PBE0@PBE run on zinc-blende GaN, +0.75% uniaxial strain along [001] finished: calculated bandgap energy = 3.35 eV [experimental value: unstrained GaN (zincblende, F-43m): band gap 3.24 eV (300 K, direct)]
HSE06@PBE run on coesite (SiO₂), +0.75% biaxial strain in the (001) plane finished: calculated minimum direct energy gap = 7.803 eV [experimental value: unstrained SiO2 (P42/mnm): optical gap 8.75 eV (single crystal, 290 K, optical absorption threshold)]
DFT-PBE run on F6 K5 Li1 (space group P3̄m1) finished: electron effective mass = 0.57 m_e
SevenNet-0 (machine-learned potential) run on Ba2 O8 Te1 W1 (space group I4̄) finished: average volume per atom = 17.7 Å3/atom
PET-OMat-S (machine-learned potential) run on C1 Mn1 Zr1 (space group I4̄m2) finished: heat of formation = -0.15 eV/atom
PBE+D3(BJ) run on W2Mo2SSe7 (space group Cm), -1.5% biaxial strain in the (100) plane finished: length of lattice vector a = 26.15 Å, unit-cell parameter b = 3.212 Å, cell length c = 5.563 Å, density = 8.323 g/cm^3, avg. NN distance rNN = 2.489 Å, shortest W–neighbor distance in the first coordination shell = 2.401 Å
rev-vdW-DF2 run on Hf2SnGeO8 (space group Cmmm), +0.75% biaxial strain in the (010) plane finished: calculated bandgap energy = 1.83 eV
DFT-PBE run on Cd1 Se1 Te1 Zn1 (space group R3m), -1.2% biaxial strain in the (10-10) plane finished: average volume per atom = 29.0 Å3/atom
DFT-PBE run on CoAg2Al3 (space group P3m1), -3% uniaxial strain along [1-100], other dimensions held finished: total magnetic moment per atom = 0.09 μB/atom
DFT-PBE run on Ni4 Pt1 (space group R3̄m) finished: electronic DOS in a window of about ±0.2 eV centered on the Fermi energy = 1.661 states/eV per atom, degree of spin polarisation around EF = -78.05 %, max. atomic spin moment ms = 0.729 μ_B
DFT-PBEsol run on 2H-GaP, +2% biaxial strain in the (10-10) plane, other dimensions held finished: strain energy = 9.523 meV per atom, average in-plane normal stress (+ tensile, − compressive) = 3.843 GPa
DFT (LDA) run on Ga1 Mn2 P3 (space group P6̄m2), at 9 GPa finished: electronic DOS in a window of about ±0.2 eV centered on the Fermi energy = 0.756 states/eV per atom, degree of spin polarisation around EF = -24.62 %, max. atomic spin moment ms = 0.303 μ_B
SevenNet-0 (machine-learned potential) run on Al1 O4 Ta1 (space group C2/m), -2% biaxial strain in the (001) plane finished: average volume per atom = 11.8 Å3/atom [experimental value: unstrained Al1 O4 Ta1 (C2/m): volume 11.73 Å³/atom (diffraction)]
rSCAN run on RuNbO4 (space group Cmmm), +1.6% uniaxial strain along [100] finished: calculated bandgap energy = 0.00 eV
r2SCAN+D3(BJ) run on Se4 Sn1 Zr1 (space group C2/m), +1% uniaxial strain along [001] finished: longest Se bond length in the first coordination shell = 2.773 Å, mean transverse strain ε_trans = -0.290 %
HSE06@PBE run on WMoTe4 (space group Cm), at 2 GPa finished: calculated bandgap energy = 0.91 eV
WC run on Fe3O4 (space group F-43m) finished: total magnetic moment per atom = 1.26 μB/atom [experimental value: Fe3O4 (magnetite): saturation moment per atom 0.586 μB (saturation moment per formula unit, 0 K)]
DFT-PBEsol run on L12 Fe₃Pt (space group Pm3̄m), -2.4% biaxial strain in the (001) plane finished: electronic DOS in a window of about ±0.2 eV centered on the Fermi energy = 1.147 states/eV per atom, average vF = 3.080 10⁵ m/s, degree of spin polarisation around EF = -41.89 %, max. atomic spin moment ms = 2.593 μ_B, strain energy = 6.845 meV per atom, average in-plane normal stress (+ tensile, − compressive) = -4.124 GPa [experimental value: unstrained Fe3Pt (Pm-3m): ordered moment 2.7 μB (for Fe)]
LAK run on Ge1 Pd1 Pt1 Si1 (space group Pmn2₁), on the lattice of PtNiGeSi finished: electronic DOS in a window of about ±0.2 eV centered on the Fermi energy = 0.195 states/eV per atom
optB86b-vdW run on Cu1 Ga1 S1 Te1 (space group Aem2) finished: electronic DOS in a window of about ±0.4 eV centered on the Fermi energy = 0.112 states/eV per atom
LAK run on Cl2 Mo1 P2 Re1 (space group P6̄m2), at 2 GPa finished: electronic DOS in a window of about ±0.2 eV centered on the Fermi energy = 0.663 states/eV per atom
DFT-PBE run on Lu1 Na1 S2 (space group R3̄m), +4.5% uniaxial strain along [1-100] finished: strain energy = 13.71 meV per atom, stress along the uniaxial loading direction (positive for tension) = 4.344 GPa
DFT-r2SCAN run on Mo1 N2 Nb1 (space group P3̄m1), at 15 GPa finished: length of lattice vector a = 2.846 Å, cell length c = 5.698 Å, density = 9.013 g/cm^3, avg. NN distance rNN = 2.166 Å, shortest Nb–neighbor distance in the first coordination shell = 2.192 Å, longest Nb bond length in the first coordination shell = 2.192 Å
DFT-r2SCAN run on In1 La1 N2 (space group P4/mmm), at 6 GPa finished: volumetric change = -4.014 %